Computed values

We ran PBE+D3(BJ) on CdI2-type platinum dioxide (+2.4% biaxial strain in the (0001) plane) and found that its lowest optical phonon frequency at Γ (imaginary shown as negative) is 478.8 1/cm and its average electronic part of the relative permittivity is 9.577.
When cubic SnS (tin monosulfide) in F4̄3m is calculated with PW91 (remark: doubtful: it includes the strain energy of another functional's geometry), the total energy with respect to the Pnma structure is 270.1 meV per atom.
We ran PBE+SOC on a sheet of SnGe3Se4 (+1.6% biaxial strain in its plane) (remark: doubtful) and found that its VBM depth below vacuum is 4.6 eV.
We ran rSCAN on hexagonal LiCo₆B₄ in P6̄m2 and found that its density of states N(E) averaged over approximately EF ± 0.4 eV is 0.656 states/eV per atom, its spin polarisation in the vicinity of the Fermi level is -30.61 % and its maximum local spin moment is 0.987 Bohr magnetons.
We ran SevenNet-0 (machine-learned potential) on trigonal ordered MgS₀.₅Te₀.₅ in P3m1 and found that its elastic stiffness coefficient c44 is 13.63 GPa, its νH is 0.330, its polycrystalline longitudinal elastic wave velocity vl is 4.544 km/s, its polycrystalline shear wave velocity is 2.291 km/s and its Debye temperature derived from elastic moduli is 250.6 K.
We ran rev-vdW-DF2 on Ti in Fm-3m and found that its cell volume per atom is 17 Å^3/atom. In experiments on Ti (P63/mmc), the volume is 17.64 Å³/atom (diffraction).
When tetragonal BaMnSb₂ in I4/mmm (-2.4% biaxial strain in the (001) plane) is calculated with GGA-PBE (remark: not the ground state), the unit-cell edge length a is 4.375 Å, the cell parameter along the c axis is 25.20 Å, the theoretical density is 6.000 g/cm³, the mean nearest-neighbour distance is 3.038 Å, the d_min(Mn–first shell) is 2.737 Å and the d_max from Mn to its first coordination shell is 2.737 Å. Measurements on unstrained BaMnSb2 (D023, I4/mmm) find a = 4.53, c = 24.34 Å.
When tetragonal TiRuIrAl in P4mm (+2% uniaxial strain along [110]) is calculated with r²SCAN, the cell volume per atom is 14 Å^3/atom.
When orthorhombic PbGe₂Te₃ in Immm is calculated with GLLB-SC, the calculated VBM–CBM gap is 0.9 eV.
When Ba2SrTi3O9 in Amm2 (-0.5% biaxial strain in the (001) plane) is calculated with rigid-ion Morse (force field) (remark: doubtful), the E_strained − E_unstrained is 0.685 meV per atom and the mean in-plane stress (negative in compression) is -1.767 GPa.
When tetragonal Sn₃S₂Se in I4/mmm is calculated with GGA-PBEsol (remark: without LO-TO splitting), the highest optical phonon frequency at Γ is 170 1/cm.
When monoclinic TaNb₂C₃ in Cm is calculated with SevenNet-0 (machine-learned potential) (remark: without LO-TO splitting), the highest optical phonon frequency at Γ is 635 1/cm.